## chalcostibite copper antimony disulfide
revPBE+D3 results
remark: without LO-TO splitting
top optical phonon: 364 cm-1
expt.: CuSbS2 (orthorhombic chalcostibite, Pnma): highest zone-centre phonon = 332 cm⁻¹ (film, Raman spectroscopy)

## delafossite CuFeO2 (R-3m)
PBEsol results
remark: without LO-TO splitting
top optical phonon: 679 cm-1
expt.: highest zone-centre phonon = 692 cm⁻¹ (delafossite 3R rhombohedral, single crystal, 300 K, polarized micro-Raman)

## tausonite (STO)
SCAN results
remark: without LO-TO splitting
top optical phonon: 547 cm-1
expt.: highest zone-centre phonon = 544 cm⁻¹ (cubic perovskite, single crystal, 300 K, infrared ellipsometry)

## rock-salt niobium monocarbide (Fm-3m)
optB86b-vdW results
remark: without LO-TO splitting
top optical phonon: 530 cm-1
expt.: zone-centre TO phonon = 17 THz (zone-centre optical mode, TO and LO not distinguished)

## zinc-blende AlAs (F-43m)
PBE+D3 results
remark: without LO-TO splitting
top optical phonon: 359 cm-1
expt.: highest zone-centre phonon = 363 cm⁻¹ (zinc blende, Raman)

## 1T-platinum disulfide
RPBE results
remark: it relaxed far from the starting structure; without LO-TO splitting
top optical phonon: 318 cm-1
expt.: PtS2 (P-3m1): highest zone-centre phonon = 343 cm⁻¹ (film, Raman)

## alpha-gallium telluride
rev-vdW-DF2 results
remark: without LO-TO splitting
top optical phonon: 269 cm-1
expt.: highest zone-centre phonon = 283 cm⁻¹ (monoclinic layered, single crystal, 300 K, micro-Raman)

## V2GeC (P63/mmc)
OFR2 results
remark: without LO-TO splitting
top optical phonon: 666 cm-1

## zinc telluride (ZnTe) (F-43m)
HSEsol results
remark: without LO-TO splitting
top optical phonon: 183 cm-1
expt.: highest zone-centre phonon = 177 cm⁻¹ (zinc blende, single crystal, 300 K, off-resonance Raman)

## carbon (C) (Fd-3m)
PBEsol results
remark: without LO-TO splitting
top optical phonon: 1306 cm-1
expt.: highest zone-centre phonon = 1332 cm⁻¹ (diamond, single crystal, Raman)

## CsCl-type TlBr (Pm-3m)
HSE06 results
remark: too near zero to be told from an imaginary frequency; without LO-TO splitting
top optical phonon: 20 cm-1
expt.: zone-centre TO phonon = 43 cm⁻¹ (table mostly at 300 K)

## wurtzite cadmium sulphide
LAK results
remark: without LO-TO splitting
top optical phonon: 294 cm-1
expt.: CdS (F-43m): highest zone-centre phonon = 246 cm⁻¹ (film, 4.1 nm, 100 K, in situ resonant Raman)

## rock-salt sodium chloride (Fm-3m)
AM05 results
remark: without LO-TO splitting
top optical phonon: 151 cm-1
expt.: NaCl (Fm-3m): highest zone-centre phonon = 164 cm⁻¹ (film, far-infrared transmission)

## rock-salt europium telluride
r2SCAN+D4 results
remark: without LO-TO splitting
top optical phonon: 113 cm-1
expt.: EuTe (Fm-3m): highest zone-centre phonon = 109.5 cm⁻¹ (film, 5 K, far-infrared transmission)

## calcium fluoride (CaF2) (Fm-3m)
LAK results
remark: without LO-TO splitting
top optical phonon: 335 cm-1
expt.: highest zone-centre phonon = 320 cm⁻¹ (fluorite, Raman spectroscopy)

## sulvanite (Cu3VS4)
PET-MAD, harmonic, on a structure that the potential relaxed and DFT didn't results
remark: without LO-TO splitting
top optical phonon: 431 cm-1

## cubic barium zirconate (Pm-3m)
r2SCAN+rVV10 results
remark: without LO-TO splitting
top optical phonon: 508 cm-1
expt.: highest zone-centre phonon = 520 cm⁻¹ (cubic perovskite, ceramic, IR spectroscopy)

## bismuthinite (bismuth(III) sulfide) (Pnma)
optB86b-vdW results
remark: without LO-TO splitting
top optical phonon: 287 cm-1

## rock-salt sodium iodide
RPBE results
remark: without LO-TO splitting
top optical phonon: 85 cm-1
expt.: NaI (Fm-3m): highest zone-centre phonon = 115 cm⁻¹ (film, far-infrared transmission)

## C12A7 (Ca12Al14O33) (I-4)
LDA results
remark: without LO-TO splitting
top optical phonon: 937 cm-1

## rock-salt potassium fluoride
vdW-DF2 results
remark: without LO-TO splitting
top optical phonon: 194 cm-1
expt.: highest zone-centre phonon = 185.8 cm⁻¹

## naquite (iron monosilicide)
vdW-DF-cx results
remark: without LO-TO splitting
top optical phonon: 477 cm-1
expt.: highest zone-centre phonon = 436 cm⁻¹ (cubic B20, Raman scattering)

## chalcopyrite CuInS2 (I-42d)
HSE06+D3 results
remark: without LO-TO splitting
top optical phonon: 343 cm-1
expt.: highest zone-centre phonon = 328 cm⁻¹ (infrared spectroscopy)

## tarapacaite (potassium chromate)
r2SCANh results
remark: without LO-TO splitting
top optical phonon: 995 cm-1